Relaxed structures from a DFT study of interstitial Cr in Si2CN4 (Aea2)

They can include metastable forms and reference structures, such as a clean host or a free molecule. Learned potentials proposed many of the starting structures, and made any amorphous part.

A periodic cell (C12CrN48Si24, charge -1, atomic moments summing to 1 μB), relaxed in r2SCAN with forces of up to 0.15 eV/Å left:
85
Lattice="10.9346 0 0 5.4673 -6.963 -7.2743 5.4673 6.963 -7.2743" pbc="T T T"
C 11.613 -0.05 -14.344
C 16.26 0.04 -14.313
C 13.547 0.088 -12.543
N 13.655 -1.182 -12.26
C 19.161 0.063 -11.875
N 19.012 1.261 -11.866
N 19.298 -1.138 -11.817
N 13.523 1.145 -11.83
Si 7.653 -4.273 -9.686
Si 13.144 -4.116 -9.699
Si 10.379 -2.83 -9.697
Si 15.877 -2.818 -9.698
Si 11.469 2.81 -9.69
Si 16.91 2.82 -9.717
Si 14.206 4.164 -9.705
Si 8.687 4.205 -9.647
C 16.377 0.005 -9.493
N 16.471 1.206 -9.483
N 10.745 -1.195 -9.431
N 16.291 -1.197 -9.438
C 10.924 -0.001 -9.426
N 11.09 1.193 -9.343
N 17.056 -3.829 -8.969
N 8.872 -3.233 -8.969
N 14.34 -3.118 -8.954
N 7.513 3.086 -8.975
N 10.246 3.809 -8.964
N 11.62 -3.783 -8.948
N 12.979 3.219 -8.94
N 15.722 3.809 -8.946
Si 5.963 -4.286 -7.288
Si 11.491 -4.134 -7.272
Si 8.697 -2.901 -7.295
Si 14.228 -2.769 -7.269
Si 7.626 2.713 -7.298
Si 13.161 2.908 -7.262
Si 10.354 4.173 -7.298
Si 15.959 4.187 -7.265
N 5.517 -5.901 -7.087
N 11.25 -5.814 -7.017
N 8.382 -1.256 -7.027
N 13.924 -1.11 -7.012
C 8.23 -0.067 -7.04
C 13.71 0.08 -7.01
N 8.1 1.133 -6.985
N 13.499 1.271 -6.951
N 5.891 5.635 -7.021
Cr 7.918 5.936 -6.997
N 10.318 5.873 -7.006
N 8.811 3.769 -6.578
N 7.475 -3.821 -6.541
N 12.974 -3.695 -6.512
N 10.217 -3.248 -6.531
N 15.71 -3.229 -6.518
N 6.105 3.019 -6.539
N 11.635 3.325 -6.521
N 14.383 3.91 -6.531
Si 7.668 -4.218 -4.865
Si 10.368 -2.804 -4.868
Si 11.457 2.878 -4.854
Si 8.681 4.187 -4.871
Si 13.144 -4.07 -4.835
Si 4.952 -2.835 -4.848
Si 5.983 2.786 -4.837
Si 14.195 4.189 -4.83
N 10.734 -1.155 -4.679
C 10.89 0.043 -4.707
N 11.027 1.243 -4.709
N 5.401 -1.214 -4.637
C 5.508 -0.017 -4.573
N 5.637 1.178 -4.45
N 6.144 -3.824 -4.092
N 11.611 -3.738 -4.108
N 8.862 -3.168 -4.109
N 3.404 -3.07 -4.077
N 7.5 3.194 -4.102
N 12.973 3.194 -4.094
N 4.778 3.79 -4.106
N 10.212 3.839 -4.119
N 8.38 -1.164 -2.153
C 8.24 0.034 -2.186
N 2.531 1.076 -2.207
N 8.091 1.23 -2.167
N 2.754 -1.26 -1.724
C 2.605 0.023 -1.497

A periodic cell (C12CrN48Si24, charge -1, atomic moments summing to 2.4 μB), relaxed in r2SCAN with forces of up to 0.17 eV/Å left:
85
Lattice="10.9346 0 0 5.4673 -6.963 -7.2743 5.4673 6.963 -7.2743" pbc="T T T"
C 11.524 0.069 -14.36
C 16.254 0.034 -14.318
C 13.473 0.019 -12.403
N 13.635 -1.249 -12.214
C 19.165 0.07 -11.865
N 18.996 1.264 -11.861
N 19.315 -1.127 -11.8
N 13.511 1.093 -11.711
Si 7.655 -4.258 -9.724
Si 13.159 -4.127 -9.682
Si 10.39 -2.836 -9.677
Si 15.891 -2.806 -9.7
Si 11.483 2.807 -9.678
Si 16.93 2.827 -9.706
Si 8.701 4.174 -9.653
Si 14.228 4.16 -9.71
C 16.371 0.019 -9.498
N 16.454 1.222 -9.494
N 10.708 -1.194 -9.376
N 16.29 -1.182 -9.441
C 10.911 -0.003 -9.386
N 11.093 1.191 -9.32
N 17.083 -3.804 -8.963
N 8.893 -3.295 -8.95
N 7.54 3.058 -8.964
N 10.265 3.817 -8.958
N 11.637 -3.782 -8.933
N 14.358 -3.119 -8.947
N 13.004 3.214 -8.942
N 15.75 3.834 -8.947
Si 5.941 -4.252 -7.283
Si 11.513 -4.139 -7.261
Si 8.694 -2.958 -7.277
Si 14.238 -2.741 -7.267
Si 7.65 2.681 -7.283
Si 13.202 2.941 -7.259
Si 10.354 4.157 -7.286
Si 16.006 4.243 -7.271
N 5.355 -5.824 -7.092
N 11.274 -5.833 -7.015
N 8.306 -1.333 -7.018
N 13.902 -1.087 -7.021
C 8.13 -0.144 -7.046
C 13.722 0.109 -7.005
N 7.942 1.046 -7.013
N 5.885 5.731 -7.047
N 10.238 5.893 -7.025
Cr 7.891 6.16 -7.041
N 13.539 1.304 -6.931
N 7.494 -3.929 -6.532
N 12.995 -3.69 -6.51
N 10.228 -3.27 -6.522
N 15.734 -3.156 -6.517
N 6.148 3.087 -6.52
N 11.681 3.372 -6.526
N 8.912 3.596 -6.531
N 14.426 3.946 -6.537
Si 10.375 -2.81 -4.864
Si 11.474 2.887 -4.875
Si 8.693 4.13 -4.881
Si 7.671 -4.273 -4.836
Si 13.156 -4.068 -4.834
Si 4.97 -2.82 -4.835
N 11.058 1.243 -4.769
Si 5.995 2.803 -4.829
Si 14.222 4.212 -4.835
N 10.707 -1.15 -4.706
C 10.893 0.046 -4.747
N 5.411 -1.205 -4.579
C 5.497 -0.003 -4.563
N 5.596 1.197 -4.485
N 6.152 -3.832 -4.084
N 11.633 -3.72 -4.097
N 8.876 -3.206 -4.106
N 3.428 -3.095 -4.078
N 7.518 3.15 -4.084
N 12.987 3.218 -4.117
N 4.797 3.815 -4.092
N 10.231 3.825 -4.112
N 2.512 1.06 -2.394
N 8.388 -1.17 -2.177
C 8.248 0.028 -2.179
N 8.092 1.222 -2.13
N 2.725 -1.275 -1.832
C 2.528 -0.003 -1.704

A periodic cell (C12CrN48Si24, charge +1, atomic moments summing to 2.6 μB), relaxed in r2SCAN with forces of up to 0.17 eV/Å left:
85
Lattice="10.9346 0 0 5.4673 -6.963 -7.2743 5.4673 6.963 -7.2743" pbc="T T T"
C 11.081 -0.025 -14.351
C 16.247 0.046 -14.29
C 13.518 0.006 -12.403
N 13.642 -1.268 -12.146
C 19.191 0.096 -11.875
N 19.049 1.293 -11.87
N 19.337 -1.102 -11.828
N 13.473 1.086 -11.736
Si 7.654 -4.136 -9.752
Si 13.154 -4.15 -9.668
Si 10.404 -2.811 -9.681
Si 15.874 -2.808 -9.707
Si 11.48 2.802 -9.682
Si 16.928 2.808 -9.722
Si 8.72 4.142 -9.66
Si 14.217 4.151 -9.72
C 16.407 -0.004 -9.498
N 16.507 1.196 -9.489
N 10.716 -1.183 -9.359
N 16.319 -1.206 -9.445
C 10.903 0.01 -9.372
N 11.066 1.206 -9.306
N 17.08 -3.823 -8.967
N 7.528 3.101 -8.956
N 10.266 3.834 -8.957
N 15.742 3.804 -8.952
N 11.626 -3.787 -8.94
N 8.894 -3.269 -8.948
N 14.354 -3.125 -8.949
N 12.994 3.215 -8.944
Si 5.956 -4.156 -7.282
Si 11.503 -4.12 -7.265
Si 8.695 -2.931 -7.27
Si 14.218 -2.729 -7.276
Si 7.66 2.673 -7.286
Si 13.184 2.919 -7.267
Si 15.962 4.142 -7.283
Si 10.374 4.164 -7.284
N 5.438 -5.803 -7.086
N 11.244 -5.818 -6.998
N 8.261 -1.322 -7.01
N 13.915 -1.082 -7.029
C 8.168 -0.124 -7.034
C 13.725 0.11 -7.007
N 8.075 1.08 -6.995
N 5.829 5.711 -7.035
N 10.239 5.892 -6.991
N 13.54 1.303 -6.918
Cr 8.034 5.872 -6.88
N 7.492 -3.933 -6.537
N 12.986 -3.683 -6.515
N 10.219 -3.256 -6.521
N 15.716 -3.162 -6.512
N 6.156 3.076 -6.52
N 11.666 3.349 -6.529
N 8.866 3.694 -6.55
N 14.41 3.938 -6.546
Si 10.371 -2.806 -4.859
Si 11.478 2.874 -4.879
Si 7.662 -4.271 -4.827
Si 13.153 -4.053 -4.842
Si 4.968 -2.803 -4.829
Si 5.983 2.792 -4.819
Si 8.695 4.097 -4.839
Si 14.234 4.239 -4.849
N 10.7 -1.149 -4.681
C 10.915 0.039 -4.722
N 11.129 1.23 -4.72
N 5.431 -1.2 -4.586
C 5.482 0.003 -4.566
N 5.527 1.206 -4.473
N 6.135 -3.835 -4.091
N 11.631 -3.725 -4.103
N 8.871 -3.218 -4.113
N 3.412 -3.051 -4.077
N 7.516 3.107 -4.081
N 12.989 3.257 -4.129
N 4.804 3.84 -4.098
N 10.232 3.799 -4.111
N 2.516 1.132 -2.384
N 8.418 -1.174 -2.185
C 8.251 0.018 -2.159
C 2.647 -0.03 -2.149
N 8.093 1.211 -2.057
N 2.755 -1.222 -1.816

A periodic cell (C12CrN48Si24, charge +1, atomic moments summing to 4 μB), relaxed in r2SCAN with forces of up to 0.11 eV/Å left:
85
Lattice="10.9346 0 0 5.4673 -6.963 -7.2743 5.4673 6.963 -7.2743" pbc="T T T"
C 10.932 -0.008 -14.342
C 16.391 0.011 -14.308
N 13.705 -1.204 -12.15
N 19.328 -1.113 -11.858
C 13.627 -0.007 -11.9
C 19.181 0.084 -11.89
N 19.042 1.28 -11.863
N 13.521 1.172 -11.671
Si 7.66 -4.145 -9.746
Si 13.151 -4.133 -9.681
Si 10.396 -2.818 -9.682
Si 15.883 -2.818 -9.699
Si 11.468 2.811 -9.686
Si 16.929 2.808 -9.723
Si 8.719 4.134 -9.687
Si 14.213 4.165 -9.702
N 16.32 -1.21 -9.451
C 16.418 -0.009 -9.493
N 16.512 1.192 -9.483
N 10.708 -1.186 -9.372
C 10.906 0.005 -9.399
N 11.1 1.196 -9.36
N 17.086 -3.828 -8.956
N 14.359 -3.13 -8.951
N 7.523 3.111 -8.957
N 12.984 3.209 -8.955
N 10.248 3.808 -8.96
N 15.733 3.79 -8.956
N 11.629 -3.78 -8.948
N 8.89 -3.259 -8.942
Si 5.957 -4.166 -7.273
Si 11.505 -4.136 -7.272
Si 8.706 -2.926 -7.266
Si 14.223 -2.744 -7.275
Si 7.653 2.693 -7.286
Si 13.161 2.885 -7.276
Si 15.904 4.134 -7.283
Si 10.39 4.156 -7.288
Cr 7.876 5.769 -7.087
N 5.397 -5.768 -7.043
N 11.277 -5.803 -7.007
N 8.253 -1.319 -6.988
N 13.902 -1.107 -7.029
C 8.146 -0.12 -7.026
C 13.715 0.083 -7.019
N 8.032 1.084 -7.001
N 5.577 5.733 -7.031
N 10.49 5.835 -7.006
N 13.535 1.275 -6.948
N 7.508 -3.949 -6.52
N 12.992 -3.693 -6.522
N 10.23 -3.245 -6.524
N 15.737 -3.132 -6.521
N 6.148 3.114 -6.527
N 11.642 3.266 -6.537
N 8.866 3.714 -6.539
N 14.372 3.884 -6.537
Si 13.152 -4.07 -4.854
Si 10.391 -2.799 -4.867
Si 11.474 2.861 -4.873
Si 14.213 4.224 -4.851
Si 7.664 -4.173 -4.812
Si 4.959 -2.788 -4.838
Si 5.978 2.815 -4.83
Si 8.717 4.1 -4.847
N 10.739 -1.156 -4.671
C 10.927 0.036 -4.683
N 5.419 -1.191 -4.553
C 5.492 0.012 -4.563
N 11.113 1.229 -4.645
N 5.567 1.215 -4.5
N 6.137 -3.818 -4.097
N 11.629 -3.738 -4.108
N 8.878 -3.167 -4.107
N 3.419 -3.08 -4.097
N 7.504 3.17 -4.088
N 12.97 3.268 -4.119
N 4.788 3.831 -4.099
N 10.235 3.805 -4.109
N 2.563 1.152 -2.419
C 2.679 -0.022 -2.207
C 8.249 0.026 -2.174
N 8.411 -1.169 -2.144
N 8.099 1.221 -2.138
N 2.778 -1.226 -1.953

A periodic cell (C12CrN48Si24, charge +3, atomic moments summing to 2.6 μB), relaxed in r2SCAN with forces of up to 0.15 eV/Å left:
85
Lattice="10.9346 0 0 5.4673 -6.963 -7.2743 5.4673 6.963 -7.2743" pbc="T T T"
C 16.322 -0.033 -14.292
C 10.971 0.006 -14.248
C 19.084 -0.04 -11.856
C 13.726 0.185 -11.866
N 18.971 1.156 -11.854
N 19.179 -1.242 -11.792
N 13.845 -1.023 -11.826
N 13.616 1.369 -11.839
Si 7.671 -4.231 -9.686
Si 13.134 -4.101 -9.722
Si 15.873 -2.889 -9.672
Si 10.402 -2.821 -9.696
Si 16.912 2.737 -9.673
Si 11.476 2.826 -9.702
Si 8.701 4.077 -9.67
Si 14.24 4.188 -9.69
N 16.262 -1.264 -9.64
C 16.369 -0.066 -9.53
C 10.99 -0.017 -9.463
N 11.187 1.175 -9.471
N 10.803 -1.212 -9.392
N 16.474 1.128 -9.383
N 11.63 -3.853 -8.974
N 8.891 -3.236 -8.963
N 12.989 3.266 -8.966
N 15.74 3.798 -8.953
N 17.081 -3.859 -8.941
N 14.349 -3.216 -8.93
N 7.533 3.007 -8.919
N 10.228 3.749 -8.921
Si 11.483 -4.193 -7.279
Si 8.749 -2.866 -7.307
Si 14.176 -2.802 -7.253
Si 13.173 2.847 -7.304
Si 10.399 4.136 -7.27
Si 15.879 4.172 -7.275
Si 5.977 -4.142 -7.238
Si 7.613 2.733 -7.245
N 11.168 -5.838 -7.074
N 8.447 -1.162 -7.134
N 13.775 -1.179 -7.07
C 13.634 0.018 -7.08
N 13.472 1.215 -7.028
N 5.37 5.769 -6.978
N 5.648 -5.761 -6.906
C 8.24 -0.026 -6.88
N 10.523 5.769 -6.898
N 12.975 -3.801 -6.515
N 7.49 -3.699 -6.514
N 10.245 -3.231 -6.532
N 15.697 -3.147 -6.516
N 8.081 1.168 -6.541
N 6.12 3.138 -6.532
N 11.663 3.242 -6.537
N 14.367 3.809 -6.524
N 8.906 3.62 -6.422
Si 10.452 -2.873 -4.863
Si 5.932 2.828 -4.86
Si 11.532 2.829 -4.9
Si 8.703 4.388 -4.874
Si 13.137 -4.192 -4.841
Si 7.662 -3.99 -4.836
Si 4.885 -2.784 -4.835
C 10.972 -0.031 -4.781
N 10.855 1.21 -4.807
Cr 8.946 1.918 -4.773
Si 14.184 4.152 -4.846
N 10.964 -1.213 -4.717
N 5.169 -1.131 -4.586
C 5.439 0.038 -4.563
N 5.743 1.21 -4.475
N 7.517 3.281 -4.161
N 11.614 -3.844 -4.073
N 6.15 -3.695 -4.086
N 3.395 -3.208 -4.075
N 8.903 -3.009 -4.115
N 12.986 3.107 -4.099
N 10.132 3.611 -4.099
N 4.771 3.812 -4.101
N 8.332 1.263 -2.867
C 8.402 0.075 -2.478
N 8.492 -1.064 -2.154
N 2.568 1.104 -2.187
N 2.755 -1.302 -2.05
C 2.67 -0.099 -2.146

A periodic cell (C12CrN48Si24, charge +3, atomic moments summing to 2.6 μB), relaxed in r2SCAN with forces of up to 0.12 eV/Å left:
85
Lattice="10.9346 0 0 5.4673 -6.963 -7.2743 5.4673 6.963 -7.2743" pbc="T T T"
C 11.051 -0.078 -14.313
C 16.365 0.022 -14.246
Cr 11.105 -1.277 -11.883
N 13.271 -1.334 -11.908
N 9.007 -1.059 -11.908
C 13.498 -0.101 -11.917
C 19.382 0.064 -11.909
N 13.536 1.089 -11.87
N 18.924 1.156 -11.861
N 11.649 3.043 -11.362
N 11 -1.217 -9.823
Si 13.183 -4.218 -9.658
Si 7.694 -4.089 -9.717
Si 10.464 -2.886 -9.653
Si 15.865 -2.757 -9.692
Si 11.503 2.842 -9.655
Si 16.961 2.861 -9.703
Si 14.214 4.129 -9.684
Si 8.767 4.183 -9.7
C 11.036 -0.012 -9.5
C 16.393 0.055 -9.452
N 16.217 -1.138 -9.413
N 16.563 1.248 -9.443
N 11.091 1.161 -9.335
N 17.114 -3.742 -8.973
N 14.361 -3.171 -8.951
N 8.932 -3.124 -8.96
N 7.542 3.215 -8.958
N 11.652 -3.827 -8.921
N 13.03 3.109 -8.935
N 10.282 3.807 -8.94
N 15.758 3.853 -8.938
Si 6.04 -4.153 -7.323
Si 8.743 -2.82 -7.256
Si 14.233 -2.836 -7.264
Si 7.722 2.776 -7.309
Si 15.923 4.069 -7.263
Si 10.414 4.167 -7.254
N 5.7 -5.873 -7.213
Si 11.472 -4.153 -7.227
Si 13.149 2.777 -7.249
N 8.146 1.169 -7.063
N 8.256 -1.238 -6.981
C 8.201 -0.034 -7.048
C 13.726 -0.019 -6.964
N 11.037 -5.744 -6.909
N 13.925 -1.209 -6.948
N 13.525 1.172 -6.919
N 10.742 5.79 -6.95
N 5.5 5.682 -6.695
N 7.553 -3.876 -6.533
N 13.005 -3.797 -6.52
N 15.74 -3.292 -6.515
N 10.276 -3.112 -6.527
N 6.186 3.059 -6.526
N 11.639 3.194 -6.52
N 8.89 3.775 -6.522
N 14.379 3.796 -6.537
Si 6.058 2.624 -4.869
Si 8.684 4.068 -4.852
Si 14.228 4.174 -4.89
Si 7.719 -4.171 -4.844
Si 13.133 -4.094 -4.847
Si 4.983 -2.908 -4.849
Si 10.417 -2.745 -4.844
Si 11.459 2.884 -4.841
N 5.429 -1.294 -4.603
N 10.698 -1.105 -4.56
C 5.448 -0.095 -4.578
C 10.926 0.081 -4.551
N 5.458 1.12 -4.494
N 11.148 1.27 -4.477
N 4.906 3.83 -4.157
N 11.646 -3.718 -4.098
N 3.469 -3.227 -4.089
N 8.92 -3.219 -4.088
N 7.546 3.01 -4.091
N 12.986 3.35 -4.097
N 10.23 3.894 -4.113
C 2.794 0.057 -2.275
N 2.641 1.256 -2.269
N 2.948 -1.14 -2.231
N 8.283 -1.243 -2.145
C 8.187 -0.043 -2.117
N 8.088 1.155 -2.008

A periodic cell (C12CrN48Si24, charge +1, atomic moments summing to 2.6 μB), relaxed in r2SCAN with forces of up to 0.15 eV/Å left:
85
Lattice="10.9346 0 0 5.4673 -6.963 -7.2743 5.4673 6.963 -7.2743" pbc="T T T"
C 10.813 0.069 -14.36
C 16.429 -0.002 -14.281
N 19.129 -1.014 -11.963
C 19.793 0.078 -11.951
N 13.918 -1.141 -11.873
C 13.454 -0.043 -11.921
N 12.898 1.066 -11.921
Cr 10.6 1.157 -11.926
N 19.547 1.37 -11.908
N 10.229 -2.982 -11.369
N 10.888 1.226 -9.794
Si 13.097 -4.163 -9.722
Si 7.67 -4.101 -9.722
Si 15.853 -2.862 -9.715
Si 10.374 -2.777 -9.667
Si 16.944 2.763 -9.721
Si 11.41 2.89 -9.702
Si 14.175 4.087 -9.741
Si 8.693 4.228 -9.681
N 16.229 -1.241 -9.456
C 16.421 -0.052 -9.476
C 10.832 0.029 -9.49
N 16.602 1.14 -9.426
N 10.774 -1.139 -9.241
N 11.591 -3.778 -8.957
N 17.063 -3.842 -8.95
N 14.339 -3.224 -8.965
N 12.937 3.144 -8.968
N 7.503 3.193 -8.963
N 15.686 3.726 -8.995
N 8.848 -3.105 -8.939
N 10.217 3.826 -8.938
Si 5.947 -4.087 -7.27
Si 11.463 -4.144 -7.271
Si 8.714 -2.779 -7.255
Si 14.16 -2.777 -7.312
Si 7.632 2.855 -7.277
Si 13.14 2.851 -7.265
Si 10.398 4.16 -7.254
Si 15.825 4.174 -7.347
N 16.198 5.867 -7.32
N 13.732 -1.158 -7.115
C 13.661 0.044 -7.079
N 11.112 -5.769 -6.984
C 8.13 0.024 -6.983
N 7.933 1.215 -6.98
N 13.585 1.246 -6.996
N 10.799 5.767 -6.974
N 8.322 -1.168 -6.924
N 5.423 -5.693 -6.767
N 7.489 -3.798 -6.545
N 12.978 -3.758 -6.534
N 10.232 -3.179 -6.53
N 15.696 -3.054 -6.541
N 11.602 3.143 -6.535
N 6.132 3.314 -6.529
N 8.872 3.796 -6.528
N 14.328 3.887 -6.545
Si 7.597 -4.167 -4.88
Si 13.221 -4.124 -4.859
Si 4.894 -2.63 -4.869
Si 11.488 2.782 -4.851
Si 5.934 2.962 -4.853
Si 8.743 4.129 -4.855
Si 14.142 4.341 -4.856
Si 10.414 -2.881 -4.848
N 5.401 -1.058 -4.589
C 10.956 -0.059 -4.58
C 5.438 0.151 -4.626
N 11.203 1.126 -4.584
N 5.484 1.352 -4.6
N 10.709 -1.244 -4.517
N 11.651 -3.873 -4.132
N 6.073 -3.716 -4.134
N 8.888 -3.348 -4.119
N 3.378 -2.97 -4.11
N 7.469 3.252 -4.108
N 12.978 3.262 -4.113
N 10.228 3.715 -4.108
N 8.311 -1.243 -2.298
C 8.141 -0.046 -2.303
N 7.967 1.149 -2.268
N 2.652 1.252 -2.214
C 2.754 0.055 -2.141
N 2.86 -1.14 -1.994

A periodic cell (C12CrN48Si24, charge +1, atomic moments summing to 4 μB), relaxed in r2SCAN with forces of up to 0.13 eV/Å left:
85
Lattice="10.9346 0 0 5.4673 -6.963 -7.2743 5.4673 6.963 -7.2743" pbc="T T T"
C 10.858 0.061 -14.355
C 16.436 0.002 -14.306
Cr 10.59 1.231 -11.957
N 19.045 -1.157 -11.903
N 13.996 -1.129 -11.866
C 13.628 0.014 -11.903
C 19.118 0.045 -11.926
N 13.173 1.147 -11.887
N 19.234 1.268 -11.888
N 10.229 -2.977 -11.379
Si 7.67 -4.133 -9.699
Si 13.107 -4.14 -9.727
Si 15.858 -2.855 -9.719
Si 10.381 -2.761 -9.668
N 10.958 1.226 -9.743
Si 16.93 2.779 -9.715
Si 11.435 2.885 -9.71
Si 14.186 4.124 -9.735
Si 8.699 4.186 -9.687
N 16.251 -1.236 -9.454
C 10.883 0.031 -9.482
C 16.42 -0.044 -9.481
N 16.595 1.149 -9.45
N 10.781 -1.147 -9.246
N 11.593 -3.777 -8.97
N 17.067 -3.83 -8.96
N 14.342 -3.199 -8.965
N 8.852 -3.11 -8.957
N 7.5 3.177 -8.96
N 12.953 3.177 -8.968
N 15.685 3.729 -8.978
N 10.222 3.812 -8.949
Si 5.963 -4.094 -7.278
Si 11.46 -4.138 -7.287
Si 8.716 -2.779 -7.272
Si 14.174 -2.775 -7.308
Si 13.136 2.849 -7.282
Si 7.647 2.852 -7.271
Si 10.402 4.158 -7.27
Si 15.842 4.182 -7.331
N 16.221 5.846 -7.278
N 13.75 -1.159 -7.078
C 13.668 0.043 -7.076
N 11.132 -5.767 -6.986
C 8.155 0.028 -6.99
N 7.956 1.218 -6.969
N 13.582 1.245 -7.021
N 10.816 5.77 -7.01
N 8.349 -1.163 -6.948
N 5.478 -5.697 -6.834
N 7.492 -3.772 -6.548
N 12.978 -3.757 -6.541
N 10.232 -3.181 -6.54
N 15.705 -3.072 -6.545
N 11.61 3.159 -6.535
N 6.139 3.29 -6.533
N 8.881 3.809 -6.532
N 14.332 3.869 -6.543
Si 7.633 -4.131 -4.879
Si 13.157 -4.095 -4.868
Si 10.403 -2.855 -4.861
Si 4.903 -2.659 -4.873
Si 11.475 2.774 -4.859
Si 5.952 2.958 -4.857
Si 8.752 4.165 -4.857
Si 14.144 4.204 -4.858
N 5.305 -1.053 -4.592
C 10.952 -0.05 -4.603
C 5.401 0.152 -4.613
N 11.159 1.137 -4.606
N 5.492 1.353 -4.571
N 10.75 -1.238 -4.537
N 11.625 -3.842 -4.124
N 6.113 -3.684 -4.127
N 8.888 -3.255 -4.121
N 3.397 -3.07 -4.109
N 12.988 3.171 -4.108
N 7.476 3.272 -4.11
N 10.241 3.722 -4.112
C 8.169 -0.013 -2.276
N 7.989 1.18 -2.259
N 8.345 -1.208 -2.244
N 2.853 -1.171 -2.077
C 2.745 0.029 -2.142
N 2.64 1.229 -2.134

A periodic cell (C12CrN48Si24, atomic moments summing to 1.8 μB), relaxed in r2SCAN with forces of up to 0.21 eV/Å left:
85
Lattice="10.9346 0 0 5.4673 -6.963 -7.2743 5.4673 6.963 -7.2743" pbc="T T T"
C 10.981 -0.078 -14.282
C 16.404 0.104 -14.317
N 19.308 -1.229 -11.986
C 19.106 -0.037 -11.982
N 13.622 1.234 -11.923
N 18.905 1.154 -11.94
C 13.679 0.034 -11.848
N 13.735 -1.166 -11.704
Si 7.669 -4.126 -9.697
Si 13.12 -4.14 -9.691
Si 10.374 -2.816 -9.75
Si 15.871 -2.802 -9.672
N 10.748 -1.132 -9.679
Si 11.436 2.818 -9.656
Si 16.944 2.825 -9.703
Si 8.714 4.164 -9.716
Si 14.199 4.162 -9.676
N 16.245 -1.193 -9.353
C 10.841 0.03 -9.415
C 16.43 -0.002 -9.422
N 16.599 1.19 -9.435
N 10.945 1.223 -9.094
N 8.871 -3.118 -8.967
N 12.985 3.126 -8.952
N 10.25 3.87 -8.958
N 17.077 -3.815 -8.948
N 11.613 -3.699 -8.949
N 14.349 -3.184 -8.939
N 7.526 3.182 -8.944
N 15.714 3.765 -8.937
Si 6.031 -4.191 -7.268
Si 11.413 -4.036 -7.267
Si 14.221 -2.849 -7.264
Si 8.691 -2.652 -7.281
Si 7.779 2.801 -7.267
Si 13.078 2.778 -7.279
Si 15.899 4.061 -7.259
Si 10.375 4.284 -7.283
N 8.218 -1.043 -7.139
C 8.884 0.049 -7.05
N 5.748 -5.854 -7.021
N 11.013 -5.661 -7.023
N 13.955 -1.159 -7
C 13.497 -0.056 -7.012
N 12.961 1.058 -6.981
N 8.633 1.341 -6.997
N 10.875 5.86 -7.001
N 5.283 5.698 -6.931
Cr 10.62 1.053 -6.826
N 11.555 3.223 -6.553
N 7.513 -3.716 -6.522
N 12.948 -3.727 -6.52
N 15.703 -3.275 -6.511
N 10.225 -3.05 -6.529
N 6.198 3.059 -6.544
N 14.368 3.62 -6.529
N 8.853 3.974 -6.525
C 10.762 -0.014 -5.096
Si 13.094 -4.154 -4.853
Si 7.694 -4.115 -4.856
Si 6.023 2.74 -4.857
Si 14.191 4.086 -4.875
Si 4.943 -2.897 -4.84
Si 10.394 -2.697 -4.833
N 10.877 1.257 -4.829
Si 11.4 2.848 -4.835
Si 8.703 4.211 -4.823
N 5.358 -1.278 -4.592
C 5.518 -0.083 -4.609
N 5.667 1.115 -4.558
N 10.763 -1.104 -4.443
N 6.141 -3.896 -4.074
N 11.595 -3.756 -4.103
N 3.419 -3.229 -4.102
N 8.865 -3.118 -4.082
N 7.521 3.162 -4.102
N 12.942 3.166 -4.112
N 4.77 3.711 -4.131
N 10.234 3.864 -4.085
N 2.86 -1.174 -2.22
C 2.736 0.024 -2.224
N 2.628 1.224 -2.168
C 8.146 -0.008 -2.117
N 7.968 1.187 -2.123
N 8.301 -1.204 -2.032

A periodic cell (C12CrN48Si24, atomic moments summing to 1.8 μB), relaxed in r2SCAN with forces of up to 0.17 eV/Å left:
85
Lattice="10.9346 0 0 5.4673 -6.963 -7.2743 5.4673 6.963 -7.2743" pbc="T T T"
C 10.872 0.022 -14.321
C 16.569 -0.051 -13.832
Cr 16.694 -1.073 -12.082
N 14.362 -1.07 -11.964
C 18.445 -0.068 -11.976
C 13.832 0.045 -11.967
N 18.69 -1.357 -11.93
N 19.1 1.032 -11.931
N 13.379 1.15 -11.908
N 16.379 -1.181 -9.851
Si 13.133 -4.09 -9.751
Si 7.672 -4.217 -9.709
Si 10.39 -2.806 -9.72
Si 15.896 -2.847 -9.747
Si 11.459 2.841 -9.738
Si 16.93 2.803 -9.7
Si 8.72 4.1 -9.738
Si 14.204 4.168 -9.746
C 16.451 0.01 -9.552
C 10.924 0.015 -9.495
N 11.118 1.205 -9.497
N 10.747 -1.178 -9.426
N 16.509 1.177 -9.282
N 11.623 -3.79 -8.989
N 17.091 -3.776 -8.967
N 8.878 -3.209 -8.984
N 14.373 -3.127 -8.994
N 7.518 3.124 -8.966
N 12.975 3.213 -8.992
N 10.247 3.8 -8.971
N 15.717 3.808 -8.982
Si 11.476 -4.307 -7.318
Si 5.974 -4.134 -7.288
Si 8.758 -2.86 -7.3
Si 14.164 -2.843 -7.288
Si 7.655 2.787 -7.285
Si 13.153 2.78 -7.332
Si 10.446 4.106 -7.284
Si 15.841 4.159 -7.293
N 11.127 -5.932 -7.213
C 13.674 -0.032 -7.104
N 13.635 1.172 -7.147
N 5.563 -5.746 -7.029
N 8.436 -1.215 -7.024
N 13.723 -1.234 -7.014
C 8.22 -0.028 -7.031
N 8.001 1.16 -6.976
N 16.19 5.789 -7.01
N 10.961 5.632 -6.773
N 12.996 -3.876 -6.564
N 7.5 -3.787 -6.556
N 10.252 -3.304 -6.564
N 15.71 -3.126 -6.559
N 11.612 3.004 -6.576
N 8.888 3.769 -6.568
N 14.328 3.776 -6.552
N 6.14 3.2 -6.55
Si 13.163 -4.33 -4.883
Si 7.634 -4.126 -4.883
Si 10.435 -2.947 -4.897
Si 4.888 -2.779 -4.871
Si 11.482 2.646 -4.895
Si 5.963 2.893 -4.867
Si 14.082 4.143 -4.873
Si 8.779 4.167 -4.914
N 10.859 -1.324 -4.645
N 5.187 -1.122 -4.612
C 10.918 -0.124 -4.635
C 5.428 0.064 -4.609
N 10.962 1.084 -4.561
N 5.668 1.25 -4.554
N 10.31 3.746 -4.173
N 11.615 -3.934 -4.12
N 6.146 -3.718 -4.133
N 3.399 -3.251 -4.134
N 8.902 -3.24 -4.134
N 13.002 2.973 -4.137
N 7.489 3.348 -4.135
N 4.724 3.875 -4.144
N 8.384 -1.15 -2.285
C 8.246 0.05 -2.33
N 8.129 1.251 -2.35
N 2.828 -1.245 -2.22
C 2.681 -0.052 -2.157
N 2.508 1.137 -2.031
